Calculated properties

When ZnAlBSe4 [I-4] is calculated with PBEsol (remark: without LO-TO splitting), the highest optical phonon frequency at Γ is 584 cm-1. When ZrGe4SiN8 [R3m] is calculated with r²SCAN, the electron effective mass m* is 0.25 m₀. We ran PBEsol on La2PtPdP2 [P-6m2] and found that its softest optical mode frequency at q = 0 (negative if unstable) is 44.41 cm-1. When tetragonal NaScTe2 [P-421m] (on the lattice of ScAgTe2) is calculated with HSE06 (remark: without LO-TO splitting), the highest optical phonon frequency at Γ is 277 cm-1. We ran mBJ on monoclinic Cs2SiGeH6 [Pm] and found that its computed minimum direct band gap is 3.377 eV. We ran PBEsol on trigonal Hg2Cd2SeTe3 [P3m1] (remark: without LO-TO splitting) and found that its highest optical phonon frequency at Γ is 178 cm-1. We ran MACE-MPA-0 (machine-learned potential) on tetragonal CuRh2Si [P4/mmm] and found that its ΔE_f is -0.51 eV per atom. We ran r²SCAN on hexagonal Sc3Si [P63/mmc] and found that its softest optical mode frequency at q = 0 (negative if unstable) is 78.39 cm-1. We ran SOGGA on WAg2Ni [Pmmm] (remark: without LO-TO splitting) and found that its highest optical phonon frequency at Γ is 252 cm-1. When tetragonal HgK2F5 [P4/mmm] is calculated with r²SCAN+SOC, the cell volume per atom is 19.3 Å^3/atom. We ran PET-OMAD-S (machine-learned potential) on monoclinic WNbTa4 [C2/m] and found that its softest optical mode frequency at q = 0 (negative if unstable) is 94.17 cm-1. We ran PET-OMAD-S (machine-learned potential) on tetragonal CuPt4Cd3 [I4/mmm] and found that its G_VRH is 52.08 GPa, its E_Hill is 141.6 GPa, its elastic constant C11 is 218.9 GPa, its elastic constant C12 is 130.5 GPa, its elastic constant C13 is 150.3 GPa and its elastic constant C33 is 215.7 GPa. When cubic magnesium dioxide (-1% biaxial strain in the (001) plane) is calculated with r²SCAN, the softest optical mode frequency at q = 0 (negative if unstable) is 224.7 cm-1, the mean electronic dielectric constant ε_∞ is 2.852 and the direction-averaged n(0) is 1.689. We ran PBEsol on tetragonal CsO4I [I41/amd] and found that its ε_s is 7.6. When InAlPSb [P3m1] (on the lattice of InAlAsSb) is calculated with HSE06, the computed band gap E_g is 0.54 eV. We ran r²SCAN on Cu2MnGeSe3Te [Cm] and found that its cell volume per atom is 23.6 Å^3/atom. When zinc-blende ZnS (+1% biaxial strain in the (110) plane) is calculated with PBEsol, the cell volume per atom is 19.4 Å^3/atom. Experiment gives unstrained ZnS (F-43m) a volume of 19.09 Å³/atom (diffraction). When rhombohedral KIBr2 [R-3m] is calculated with r²SCAN, the cell volume per atom is 48.7 Å^3/atom. We ran optB88-vdW on Mg3Sc4Rh [P4/mmm] and found that its electronic DOS in a window of about ±0.2 eV centered on the Fermi energy is 1.017 states/eV per atom and its largest local spin magnetic moment μ_spin is 0.000 Bohr magnetons. We ran SevenNet-l3i5+D3(BJ) (machine-learned potential) on Sc7InN8 [I4/mmm] and found that its K_0 is 209 GPa. We ran MS1 on NiSi [P4/nmm] and found that its cell volume per atom is 11.3 Å^3/atom. When NiSi (Pnma) is measured, the volume is 12.15 Å³/atom (diffraction). When tetragonal BiY2O2 [I4/mmm] is calculated with HSE12s, the electronic DOS in a window of about ±0.4 eV centered on the Fermi energy is 0.105 states/eV per atom. When monoclinic SnCuLaS3 [P21/m] is calculated with PBEsol, the softest optical mode frequency at q = 0 (negative if unstable) is 44.10 cm-1, the mean electronic dielectric constant ε_∞ is 9.447 and the direction-averaged n(0) is 3.074. When SnHg2Cd2S5 [Imm2] is calculated with r²SCAN, the electron effective mass m* is 0.19 m₀. We ran r²SCAN on GaAl2BN4 [I-4] (at 9 GPa) and found that its computed band gap E_g is 3.70 eV. When baddeleyite-type NbNO [P21/c] (+1.5% biaxial strain in the (010) plane, other dimensions held) is calculated with HSE06, the computed minimum direct band gap is 3.077 eV, the strain energy per atom is 8.554 meV per atom and the mean in-plane stress σ_∥ (positive = tensile) is 8.300 GPa. In experiments on NbNO (P21/c), the optical gap is 2.1 eV (at an unstated temperature, on a film). When Be2ScWS3O3 [P1] is calculated with r²SCAN+D3(BJ)-ATM, the cell volume per atom is 13.2 Å^3/atom. We ran PBEsol on rhombohedral sodium bismuth disulfide [R-3m] and found that its softest optical mode frequency at q = 0 (negative if unstable) is 92.14 cm-1, its mean electronic dielectric constant ε_∞ is 8.637 and its direction-averaged n(0) is 2.939. When monoclinic Ga5InSe5S [Cm] (at 3 GPa) is calculated with HSE06+D3(BJ), the computed band gap E_g is 1.44 eV. We ran HSE06 on rhombohedral AuFeF6 [R-3] (+0.8% biaxial strain in the (10-10) plane) and found that its computed band gap E_g is 2.56 eV. We ran r²SCAN on Ti2Rh [I4/mmm] (-3.6% biaxial strain in the (001) plane) and found that its softest optical mode frequency at q = 0 (negative if unstable) is 182.3 cm-1. We ran LDA on tetragonal Mn8BC3 [P422] (remark: doubtful: it includes the strain energy of another functional's geometry) and found that its ΔE_f is -0.09 eV per atom.